When TaWS3Se (space group P3m1, #156) is calculated with HSE06+D3(BJ), the computed band gap is 0.0 eV. When ScV3B8 (space group P6/mmm, #191) is calculated with HSE06, the computed band gap is 0.0 eV. When GaAl3Sb4 (space group Cm) is calculated with HSE06, the computed band gap is 1.1 eV. When chalcopyrite BeGeAs2 is calculated with GW (G0W0@r²SCAN), the computed band gap is 1.4 eV. We ran HSE06 on Zr2Ta2SiGe (space group Imma, #74) (+2% (001) biaxial strain) and found that its computed band gap is 0.0 eV. We ran vdW-DF on TiPtCuZn (space group I-4m2, #119) and found that its computed band gap is 0.0 eV. We ran SOGGA on SrMg2AsP (space group P3m1, #156) (1/1 superlattice) and found that its computed band gap is 1.2 eV. We ran DD-r²SCANH on CsSrIrH6 (space group F-43m) and found that its computed band gap is 5.5 eV. When BiIn2SbTe6 (space group Pm, #6) (+3% equibiaxial strain in (001), other strain components zero) is calculated with HSE06+D3(BJ), the computed band gap is 0.6 eV. When ZrCuSn (space group P63mc, #186) is calculated with HSE06, the computed band gap is 0.0 eV. Experiment gives LuCu2 (Imma) a band gap of 0 eV (a metal, no gap). When LuCu2 (space group Fd-3m, #227) is calculated with PBEsol, the computed band gap is 0.0 eV. When Ba3B2Ti3O12 (space group P-62m, #189) is calculated with r²SCAN+D3(BJ)-ATM, the computed band gap is 2.7 eV. When BaZnOPo (space group P63mc, #186) is calculated with r2SCAN, the computed band gap is 1.5 eV. When BaLaZn2Sn2 (space group P-3m1) is calculated with HSE06, the computed band gap is 0.0 eV. When SrI2 (space group R-3m) is calculated with DSH, the computed band gap is 5.8 eV. We ran HSE06 on Nb4GePN2 (space group P-6m2, #187) and found that its computed band gap is 0.0 eV. We ran HSE06 on B4AsBi3 (space group I-42m, #121) and found that its computed band gap is 1.1 eV. When hexagonal Mg3BN3 (-3% equibiaxial strain in (0001), other strain components zero) is calculated with HSE06, the computed band gap is 2.9 eV. When TiSi2C3 (space group P3m1, #156) (under uniaxial strain of -3% in the [0001] direction, other dimensions fixed) is calculated with TPSS, the computed band gap is 1.2 eV. When TaRhCu2 (space group I4/mmm, #139) is calculated with r2SCAN, the computed band gap is 0.0 eV. We ran HSE06+D3 on CuC2N3 (space group Cmcm, #63) (-1% (001) biaxial strain) and found that its computed band gap is 3.8 eV. When TaAgGe2 (space group P4/nmm, #129) is calculated with r2SCAN, the computed band gap is 0.0 eV. When LaNi4Zn2 (space group I4/mmm, #139) is calculated with HSE12+SOC, the computed band gap is 0.0 eV. When BeCd2SSe2 (space group P3m1, #156) is calculated with mTASK, the computed band gap is 0.7 eV. We ran DD-RSH-CAM on BaZnAsF (space group P4/nmm, #129) and found that its computed band gap is 1.5 eV. We ran r2SCAN on V3Zn6AlGa2 (space group C2/m, #12) and found that its computed band gap is 0.0 eV. In the lab, CuInSSe (alloy, I-42d) shows a band gap of 1.2 eV. When CuInSSe (space group I212121, #24) is calculated with HSE06, the computed band gap is 1.1 eV. We ran HSE06 on In2Al3N5 (space group I-4m2, #119) (in the unit cell of In2Ga3N5) and found that its computed band gap is 2.0 eV. When KAgF2 (space group P63/mmc) (-1.5% biaxial strain in the (11-20) plane) is calculated with r²SCAN+D3(BJ), the computed band gap is 2.1 eV. When Li2BaSrP2 (space group Imm2, #44) is calculated with optB88-vdW, the computed band gap is 1.2 eV. When unstrained BiNbO4 (phase not stated) is measured, the band gap is 2.6 eV. We ran HSE06 on BiNbO4 (space group Cmc21, #36) (+1% (001) biaxial strain) and found that its computed band gap is 3.6 eV. We ran WC on Ba6NaCd2In3 (space group Immm, #71) (+2% (010) biaxial strain) and found that its computed band gap is 0.0 eV.